First-principles data

* VCu (Pbcm, No. 57): DFT (r2SCAN) mean atomic volume 12.6 Å^3/atom
* ZnAl2S4 (I-4, No. 82): DFT (r2SCAN) mean atomic volume 20.9 Å^3/atom; vs experiment: ZnAl2S4 (Fd-3m): volume 17.88 Å³/atom (diffraction)